When Mo3Co3Cu (space group R3m) (at 8 GPa) is calculated with DFT-r2SCAN, the net spin moment is 0.64 Bohr magnetons per atom.
We ran DFT-r2SCAN on monoclinic chromium selenide bromide (CrSeBr) (space group C2/m, #12) and found that its net spin moment is 1.00 Bohr magnetons per atom.
When monoclinic S1 Te1 V1 (space group P2/m, #10) is calculated with DFT-HSE06, the net spin moment is 0.34 Bohr magnetons per atom.
When tetragonal Cr1 Fe1 Pt6 (space group P4/mmm, #123) ((110) plane strained biaxially by -0.8%) is calculated with v2-sregTM, the net spin moment is 0.94 Bohr magnetons per atom.
We ran AM05 on tetragonal Co1 Ga1 Ru1 V1 (space group P4mm, #99) and found that its net spin moment is 0.24 Bohr magnetons per atom. In the lab, Co1 Ga1 Ru1 V1 (alloy, Pm-3m) shows a saturation moment per atom of 0.21 μB (5 K, VSM magnetisation isotherm up to 40 kOe).
When Y3Co2Zn (space group P4/mmm) is calculated with DFT-PBEsol, the net spin moment is 0.10 Bohr magnetons per atom.
When tetragonal Co2 Sc1 Sn1 (space group P4/mmm, #123) (P4/mmm-ordered, unlike-pair fraction 33%) is calculated with DFT (LDA) (remark: doubtful), the net spin moment is 0.00 Bohr magnetons per atom. In the lab, Co2 Sc1 Sn1 (Fm-3m) shows a saturation moment per atom of 0.255 μB (at 4.2 or 5 K).
When NaCrHfTe4 (space group Cm) (spins alternating (110) planes) is calculated with DFT-PBEsol, the net spin moment is 0.00 Bohr magnetons per atom.